tetragonal TiO2 in P4_2/nmc, fixed HfO2 cell / r2SCAN meta-GGA / calculated band gap 2.12 eV [measured: unstrained TiO2 (phase not stated): band gap 3.2 eV]
HfN in P63/mmc, started as NiAs type / DFT (PBE) / calculated band gap 0.00 eV [measured: HfN (Fm-3m): band gap 0 eV (a metal, no gap)]